| Formula | Space group | System | Theory | Remark | Highest zone-center phonon frequency [cm-1] | observed |
|---|---|---|---|---|---|---|
| rhombohedral Cu$_2$NiSn$_4$ | R-3m | - | PET-OMat-S (machine-learned potential) | without LO-TO splitting | 227 | - |
| rhombohedral Cr$_3$Mo$_3$Sn$_2$ | R-3 | - | SevenNet-l3i5 (machine-learned potential) | without LO-TO splitting | 262 | - |
| monoclinic B$_2$CaSe$_6$Sr$_2$ | C2/m | - | PET-OMat-S (machine-learned potential) | without LO-TO splitting | 732 | - |
| Ag2ZnS2 | P21/c | - | PET-OMAD-S (machine-learned potential) | without LO-TO splitting | 398 | - |
| trigonal Se$_5$Sn$_3$TeZn$_3$ | P3m1 | - | SevenNet-0 (machine-learned potential) | without LO-TO splitting | 196 | - |
| monoclinic Hg$_2$MgSe$_3$ | Cc | - | SevenNet-0 (machine-learned potential) | without LO-TO splitting | 255 | - |
| Ca2ZnO3 | P-3m1 | - | DFT (PBEsol) | without LO-TO splitting | 516 | - |
| tetragonal BaFLiSe | P4/nmm | - | DFT (PBEsol) | without LO-TO splitting | 402 | - |
| monoclinic C$_{10}$Cl$_4$N$_4$S$_4$ | P2$_1$/c | - | r²SCAN+D3(BJ) | without LO-TO splitting | 1533 | - |
| tetragonal Au$_3$Li$_4$Sb | I4/mmm | - | PET-MAD-S 1.6 (machine-learned potential) | without LO-TO splitting | 362 | - |
| cubic AlNiTaW | F-43m | - | EAM (force field) | without LO-TO splitting | 249 | - |
| trigonal Cl$_6$CuKMn | P312 | - | MACE-MPA-0 (machine-learned potential) | without LO-TO splitting | 276 | - |
| trigonal MgO$_3$Zn$_2$ | P3m1 | uniaxial [11-20] strain of +2.4%, laterally clamped | DFT (PBEsol) | without LO-TO splitting | 590 | - |
| rhombohedral AsS$_3$Tl$_3$ | R3m | - | DFT (PBEsol) | without LO-TO splitting | 343 | highest zone-centre phonon = 357 cm⁻¹ (powder, 77 K, infrared absorption) |
| cubic AgAlLiSc | F-43m | - | DFT (PBEsol) | without LO-TO splitting | 379 | - |
| Pd6AuCu2Sn3 | Pmmm | -2.25% biaxial strain in the (010) plane, other dimensions held | SevenNet-0 (machine-learned potential) | without LO-TO splitting | 189 | - |
| trigonal AlSiTa | P3$_1$12 | - | HSE06 hybrid DFT | without LO-TO splitting | 386 | - |
| monoclinic C$_{10}$H$_6$Tl$_2$F$_4$N$_4$ | C2/m | - | HSE06+D3(BJ) | without LO-TO splitting | 3367 | - |
| tetragonal Co$_4$SnZn$_3$ | I4/mmm | - | SevenNet-0 (machine-learned potential) | without LO-TO splitting | 231 | - |
| tetragonal BaN$_2$Si | I-42d | - | PBEsol+D3(BJ) | without LO-TO splitting | 967 | - |
| L12 AgCu$_3$ | - | - | EAM (force field) | without LO-TO splitting | 226 | - |
| triclinic C$_6$H$_{10}$N$_{22}$O$_4$ | P-1 | at 1.5 GPa | rVV10 | without LO-TO splitting | 3443 | C6H10N22O4 (P-1) at ambient pressure: highest zone-centre phonon = 3417 cm⁻¹ (infrared) |
| tetragonal Al$_2$CaIn$_2$SrTe$_8$ | P422 | - | DFT (PBEsol) | without LO-TO splitting | 320 | - |
| CCl3F3Si | C2/m | at 1 GPa | SevenNet-l3i5+D3(BJ) (machine-learned potential) | without LO-TO splitting | 1134 | - |
| B1 lead sulfide | - | (110)-plane biaxial strain: +0.5% | DFT (PBEsol) | without LO-TO splitting | 73 | unstrained PbS (Fm-3m): highest zone-centre phonon = 65.04 cm⁻¹ (300 K, zone-centre TO phonon) |
| tetragonal CsNa$_2$Se$_4$Ta | I-42m | - | DFT (PBEsol) | without LO-TO splitting | 273 | - |
| Mg2SnTe4 | I-42m | - | WC | without LO-TO splitting | 278 | - |
| cubic MgMo$_5$Te$_8$ | F-43m | - | DFT (PBEsol) | without LO-TO splitting | 325 | - |
| cubic HfLiPbRh | F-43m | - | rVV10 | without LO-TO splitting | 344 | - |
| orthorhombic zirconium silicate | Cmmm | - | DFT (PBEsol) | without LO-TO splitting | 834 | ZrSiO4 (zircon, tetragonal, I41/amd): highest zone-centre phonon = 1008 cm⁻¹ (Raman spectroscopy) |
| rhombohedral BBO | R3c | -2% axial strain in the [0001] direction | DFT (PBEsol) | without LO-TO splitting | 1520 | - |
| rhombohedral Co$_4$Ir$_3$ | R3m | - | PET-OMat-S (machine-learned potential) | without LO-TO splitting | 261 | - |